Simulation summary

SCAN run on Al4AsN3 in P-43m, P substituting for N, 1 in 12 finished: theoretical gap between filled and empty levels = 0.000 eV
PBE+D3(BJ) run on ScSbSe2Te in R3m, no. 160, 2D sheet, 2 ML finished: mean distance to the nearest neighbour = 2.798 Å, height between the outermost atoms = 16.34 Å, mean spacing of the layers = 9.662 Å
HSE run on InAlN2, (11-20) film, about 8 Å thick (on the ordered crystal's own axes), with Y for the outermost In finished: electron affinity = 1.84 eV
HSE run on rock-salt PbSe in Fm-3m, (110) surface, 13.2 Å film finished: ionization energy = 5.09 eV
optB88-vdW run on CsK3Li2La2Cl12 in P-4m2, no. 115 (remark: doubtful: it includes the strain energy of another functional's geometry) finished: energy of mixing from Cs2LiLaCl6 and K2LiLaCl6 in the Fm-3m structure = 0.554 meV/atom
PBE+D3(BJ) run on ordered InTe0.5Se0.5 in Cm, no. 8, 2D sheet, 2 ML (remark: doubtful) finished: ionization energy = 5.15 eV
GGA-PBE run on TiTaSi4 in F222, (110) surface, 4.2 Å film finished: work function = 4.09 eV
GGA-PBE run on W6MoN7 in Cm, neutral W vacancy (site 3 of 6), 42-atom cell finished: density of states within about 0.4 eV of the Fermi level = 0.441 states/eV per atom
GGA-PBEsol run on AlPS4 in I-4, Ge substituting for P, 12.5% Ge (remark: doubtful) finished: net spin moment of the cell = 0.497 μB, largest spin moment on one atom = 0.046 μB
LDA run on Si2GeSn in R3m, neutral Ge-on-Sn antisite, 52-atom cell finished: density of states within about 0.4 eV of the Fermi level = 0.091 states/eV per atom
GGA-PBEsol run on NaNO2 in Imm2, (110) surface, 8.9 Å film finished: surface energy = 0.12 J/m2
LDA run on BiTeI in P3m1, sheet, 2 layers (remark: doubtful) finished: electron affinity = 4.79 eV
MACE-MPA-0 (machine-learned potential) run on Ge5Si2 in P-1, no. 2, neutral O interstitial defect, Ge-rich case, periodic cell with 28 atoms finished: formation energy = -2.09 eV
GGA-PBE run on VAlO3 (0001) surface in R-3, no. 148, t_film = 4.5 Å finished: net magnetic moment = 0.40 μB/atom
revTPSS run on Al6P4AsSb in Cm, no. 8, neutral P monovacancy (site 4 of 4), cell size N_atoms = 36 (remark: doubtful) finished: net spin moment of the cell = 0.333 μB, largest spin moment on one atom = 0.031 μB
LDA run on MoGeSi in I4mm, neutral Mo vacancy, 27-atom cell finished: density of states within about 0.4 eV of the Fermi level = 0.178 states/eV per atom
GGA-PBE run on SbNbSe4 in P2/m, sheet, 1 layer finished: work function = 5.28 eV
rVV10 run on BaThBr6 in Pmma, no. 51, substitutional Y impurity at the Th site, 1 in every 4 substituted finished: substitution energy = 1.89 eV
vdW-DF run on GeBiSb3Te7 in P3m1, no. 156 finished: theoretical widest gap near the Fermi level = 0.220 eV, theoretical gap between filled and empty levels = 0.220 eV
GFN1-xTB (tight binding) run on ordered InAs0.5P0.5 in P-4m2, no. 115 finished: volume = 27.3 Å³/atom
GGA-PBEsol run on AuAgTe4 in P2/c finished: lattice constant a = 8.848 Å, lattice constant b = 4.365 Å, lattice constant c = 10.10 Å; vs experimental value: b = 4.478 Å (X-ray structure refinement, on the paper's own axes)
GGA-PBE run on Ag3BiSe3 in R3c, no. 161 finished: formation energy = -0.16 eV/atom
r2SCAN+D3(BJ)-ATM run on magnesium telluride in Fm-3m, no. 225 finished: theoretical widest gap near the Fermi level = 1.003 eV, theoretical gap between filled and empty levels = 1.003 eV; vs experimental value: MgTe (phase not stated): band gap 3.49 eV
r²SCAN run on Y2Ni2BiSb (11-20) surface in R3m, no. 160, t_film = 6.8 Å finished: work function = 3.68 eV